Calculated properties

Formula, Symmetry, System, Theory, Remark, Result, experimental value
In4Ga3P6As, Cm, "neutral antisite Ga on the In sublattice (site 4 of 4), 42-site supercell", HSE06, -, theoretical widest gap near the Fermi level 1.039 eV; theoretical gap between filled and empty levels 1.039 eV, -
Ca2LaFeO6, R-3, -, DD-r²SCANH, not the ground state, theoretical widest gap near the Fermi level 2.325 eV; theoretical gap between filled and empty levels 2.325 eV; largest spin moment on one atom 2.792 μB, -
ordered Sc0.125In0.875N, C2/m, "O-for-N substitution (site 1 of 4), 1/16 substitution", HSE06, -, theoretical widest gap near the Fermi level 0.951 eV; theoretical gap between filled and empty levels 0.000 eV, -
Ga3AlP3Sb, Amm2, "neutral antisite Ga on the Al sublattice, 32-site supercell", r²SCAN+D4, -, theoretical widest gap near the Fermi level 0.507 eV; theoretical gap between filled and empty levels 0.507 eV, -
Pb6CdTe7, I4/mmm, "Ag-for-Pb substitution (site 2 of 3), 1/12 substitution", HSE06, doubtful, theoretical widest gap near the Fermi level 0.579 eV; net spin moment of the cell 0.499 μB; largest spin moment on one atom 0.059 μB, -
copper selenophosphate (Cu3PSe4), Pmn2_1, "Ni-for-P substitution, 1/4 substitution", HSE06, -, theoretical widest gap near the Fermi level 0.305 eV, undoped Cu3PSe4 (Pmn21): band gap = 1.35 eV (optical band gap)
double perovskite Ba2LuSbO6, -, "neutral He at an interstitial site, 40-site supercell", HISS, -, theoretical widest gap near the Fermi level 6.384 eV; theoretical gap between filled and empty levels 6.384 eV, -
rhombohedral diantimony tritelluride, -, "Au-for-Sb substitution, 1/14 substitution", r²SCAN+D3(BJ), -, theoretical widest gap near the Fermi level 0.503 eV; theoretical gap between filled and empty levels 0.000 eV, undoped Sb2Te3 (R-3m): band gap = 0.28 eV
wolframite-type magnesium wolframate, -, "Sb-for-W substitution, 1/4 substitution", MGGAC, -, theoretical widest gap near the Fermi level 3.400 eV; theoretical gap between filled and empty levels 0.000 eV, "undoped MgWO4 (wolframite, monoclinic, P2/c): band gap = 4.06 eV"
eulytine (bismuth orthosilicate), -, -, DD-RSH-CAM, -, theoretical widest gap near the Fermi level 6.527 eV; theoretical gap between filled and empty levels 6.527 eV, "optical gap = 4.35 eV (single crystal, transmission cut-off wavelength)"
Sr7TaO8, I4/mmm, two widely spaced dopants, OFR2, -, theoretical widest gap near the Fermi level 1.984 eV; theoretical gap between filled and empty levels 0.000 eV, -
niobyl arsenate (NbAsO5), P4/n, "Zr-for-Nb substitution, 1/4 substitution", SCAN0, -, theoretical widest gap near the Fermi level 3.231 eV; theoretical gap between filled and empty levels 2.744 eV; net spin moment of the cell 1 μB; largest spin moment on one atom 0.741 μB, -
MgZn2O3, P-3m1, "Ag substituting for Zn (site 2 of 2), 1 in 16", HSE06, -, theoretical widest gap near the Fermi level 1.450 eV; theoretical gap between filled and empty levels 0.000 eV; net spin moment of the cell 1 μB; largest spin moment on one atom 0.353 μB, "MgZn2O3 (alloy, P63mc): band gap = 3.99 eV (film, optical transmission)"
LiNbO2, P63/mmc, -, HSE06, -, theoretical widest gap near the Fermi level 2.577 eV; theoretical gap between filled and empty levels 2.394 eV, -
CdCo2F6, P-31m, "Ga-for-Co substitution, 1/6 substitution", HSE12s, "doubtful: the moment doesn't fit the electron count, so bands are partly filled on this k-mesh", theoretical widest gap near the Fermi level 4.638 eV; theoretical gap between filled and empty levels 0.000 eV; net spin moment of the cell 15 μB; largest spin moment on one atom 2.819 μB, -
Al2NP, Pmc21, "C substituting for P, 6.25% C", r2SCAN, -, theoretical widest gap near the Fermi level 0.965 eV; theoretical gap between filled and empty levels 0.000 eV, -